Simulation summary

We ran PET-OMat-S (machine-learned potential) on Ti2Mo2CN (Imm2) (-0.8% biaxial strain in the (100) plane) and found that its E_strained − E_unstrained is 2.127 meV/atom and its ⟨σ∥⟩ (tension positive) is -3.330 GPa. We ran rev-vdW-DF2 on GeSiCSn (P3m1) (at 2 GPa) and found that its mean atomic volume is 18 Å³ per atom. We ran SCAN on PbGdV₂O₅ (P4/mmm) and found that its density of states within about 0.2 eV of the Fermi energy is 0.503 states/eV per atom, its spin polarization around the Fermi energy is 80.59 % and its maximum local spin moment is 6.843 Bohr magnetons. When AgBiSbCl (R3m) (P = 1 GPa) is calculated with DFT (LDA) (remark: doubtful), the directionally averaged hole effective mass (harmonic mean) is 0.191 m_0. When Ba₂FeTaO₆ (P4/mmm) (biaxially strained by -3% in the (001) plane, cell otherwise fixed) is calculated with PET-OMat-S (machine-learned potential) (remark: not the ground state), the E_strained − E_unstrained is 32.88 meV/atom and the ⟨σ∥⟩ (tension positive) is -13.70 GPa. When ScGaN₂ (P3m1) (biaxially strained by +4.5% in the (112̄0) plane, cell otherwise fixed) is calculated with WC (remark: doubtful), the directionally averaged hole effective mass (harmonic mean) is 0.962 m_0. When AlB2-type ScB₂ (+2% uniaxial strain parallel to [112̄0]) is calculated with DFT (r2SCAN), the lowest zone-center optical phonon frequency (negative if imaginary) is 411.9 1/cm. When Mg₃NiC₄ (Immm) is calculated with PET-OMat-S (machine-learned potential), the lowest zone-center optical phonon frequency (negative if imaginary) is 151.3 1/cm. We ran SevenNet-l3i5 (machine-learned potential) on In₂GaAlO₆ (R3) and found that its heat of formation is -1.9 eV/atom. When CoAgCu3 (I4mm) (-0.8% biaxial strain in the (001) plane) is calculated with PET-OMat-S (machine-learned potential), the E_strained − E_unstrained is 0.577 meV/atom and the ⟨σ∥⟩ (tension positive) is -0.933 GPa. Measurements on unstrained Sn2PO4Cl (Ama2) find a volume of 17.37 Å³/atom (diffraction). When Sn₂PO₄Cl (Ama2) (under biaxial strain of -0.8% in the (001) plane) is calculated with DFT (PBEsol), the mean atomic volume is 17 Å³ per atom. We ran DFT (PBEsol) on NbRuCoAl (P4mm) (+1% uniaxial strain parallel to [001]) and found that its mean atomic volume is 14 Å³ per atom. When MnFePt₆ (P4/mmm) (using the MnFeNi₆ cell parameters) is calculated with DFT (PBE), the density of states within about 0.2 eV of the Fermi energy is 0.938 states/eV per atom, the spin polarization around the Fermi energy is -8.45 % and the maximum local spin moment is 3.141 Bohr magnetons. Experimentally, BP (F-43m) has a volume of 11.68 Å³/atom (diffraction). We ran WC on wurtzite BP (P6₃mc) and found that its mean atomic volume is 12 Å³ per atom. Measurements on unstrained InP (zinc blende (B3), F-43m) find a highest zone-centre phonon of 306.9 cm⁻¹ (confocal micro-Raman). When wurtzite InP (P63mc) (-2% biaxial strain in the (0001) plane) is calculated with Vashishta (force field) (remark: without LO-TO splitting), the top zone-centre optical mode is 367 1/cm. We ran r²SCAN+rVV10 on a sheet of HfZrSn2S8 and found that its conduction band minimum below the vacuum level is 5.3 eV. We ran DFT (LDA) on BaPbZrNbO₆ (P4mm) and found that its density of states within about 0.2 eV of the Fermi energy is 0.250 states/eV per atom. When Sr3Zr2SnO9 (P4/mmm) (at 4 GPa) is calculated with DFT (r2SCAN), the directionally averaged hole effective mass (harmonic mean) is 1.325 m_0. When GeO₂ (P3₁21) (P = 6 GPa) is calculated with DFT (LDA) (remark: doubtful), the ΔH relative to P6222 is -217.8 meV/atom. Experiment gives GaN (wurtzite, P63mc) a static permittivity of 9. We ran DFT (PBEsol) on GaN (P63/mmc) and found that its low-frequency dielectric constant is 50. As measured, Ni (Fm-3m) has a volume of 10.94 Å³/atom (diffraction). We ran DFT (PBE) on hcp Ni (P6₃/mmc) (in the ferromagnetic phase) and found that its mean atomic volume is 11 Å³ per atom. When SrTiO₃ (P4mm) is calculated with MACE-MPA-0 (machine-learned potential), the lowest zone-center optical phonon frequency (negative if imaginary) is -73.99 1/cm. In the lab, GaAl2N3 (alloy, P63mc) shows a band gap of 4.87 eV (film, optical transmittance and reflectance). When GaAl₂N₃ (P3̄m1) is calculated with DFT (LDA), the calculated smallest direct gap is 2.402 eV. When TlLiTi₄O₈ (F4̄3m) is calculated with DFT (PBE), the calculated E_gap is 0.0 eV.